Calculated properties

Compound, Space group, Case, Theory, Remark, Result, measured
NaBO2, I-42d, -, r²SCAN, -, volume 8 Å³/atom, NaBO2 (R-3c): volume 11.08 Å³/atom (diffraction)
Ca4Au4Sb3As, Imm2, -, GGA-PBEsol, -, lowest optical phonon at the zone centre (negative if imaginary) -53.32 cm⁻¹, -
PbLa₂TiO₆, "R-3, no. 148", -, r²SCAN, doubtful, hole mass (harmonic mean over directions) 0.830 m_e, -
GaBP2, P-4m2, -, evGW@r²SCAN, -, computed band gap 1.5 eV, -
orthorhombic BaNi₂P₄, -, -, HSE, -, computed band gap 0.0 eV, -
MgMnPt₂, "Pmmm, no. 47", at 1.5 GPa, r²SCAN, -, volume 15 Å³/atom, -
Zr4LiCu, Cmmm, -, DFT-LDA, doubtful: it includes the strain energy of another functional's geometry, energy of formation 0.0 eV/atom, -
Mg₃AgAl₃Ge₂, "P-62m, no. 189", -, PET-MAD-S 1.6 (machine-learned potential), -, lowest optical phonon at the zone centre (negative if imaginary) 92.99 cm⁻¹, -
ordered Cs₁.₅Rb₀.₅S, "P-4m2, no. 115", at 1.5 GPa, MS2, -, volume 40 Å³/atom, -
GeCl₃, "R-3, no. 148", -, HSE06+D3, without LO-TO splitting, top optical phonon 434 cm-1, -
Al₂BP₃, "P3m1, no. 156", -, M06, -, computed smallest direct gap 2.827 eV, -
GaMoO₄F, "P4/nmm, no. 129", at 8 GPa, SOGGA, -, computed smallest direct gap 3.152 eV, -
Pd4Zn2AgSn, P4/mmm, -, r²SCAN, -, energy of formation -0.4 eV/atom, -
SbBP2, P3m1, -, HSEsol, -, computed band gap 0.0 eV, -
WPt₅, "P-62m, no. 189", -, CHGNet 0.3.0 (machine-learned potential), -, volume 16 Å³/atom, -
D022 niobium trialuminide, -, "uniaxially strained by -1.5% along [100], zero transverse strain", GGA-PBEsol, without LO-TO splitting, top optical phonon 371 cm-1, -
Pb₂HfO₄, "P4₂/mbc, no. 135", fixed Sn₂HfO₄ cell, r²SCAN, -, computed band gap 2.5 eV, -
FeGa2Se4, P-42m, -, HSE, not the ground state, energy of formation -0.7 eV/atom, -
NaInGeO₄, "I-4, no. 82", -, DD-RSH-CAM, -, computed band gap 6.5 eV, -
TiNiSi₄, "P4/mmm, no. 123", -1.6% (100) biaxial strain, GGA-PBEsol, -, electron-phonon coupling constant λ 0.240; electrons' mean free path at 300 K 11.27 nm, -
Tl₂PbI₃Cl, "Cm, no. 8", -, GGA-PBEsol, -, mean electronic relative permittivity 5.348; long-wavelength refractive index (mean over directions) 2.312, -
CaF2-type platinum dialuminide, -, uniaxial strain ∥ [001]: -3.6%, GW (G0W0@PBEsol), -, computed band gap 0.0 eV, "unstrained PtAl2 (Fm-3m): band gap 0 eV (a metal, no gap)"
gamma-titanium monoaluminide, "P4/mmm, no. 123", uniaxial strain ∥ [001]: -2%, r²SCAN+rVV10, -, volume 16 Å³/atom, -
LaYCu2O4, P-3m1, -, LDA+U, -, volume 16 Å³/atom, -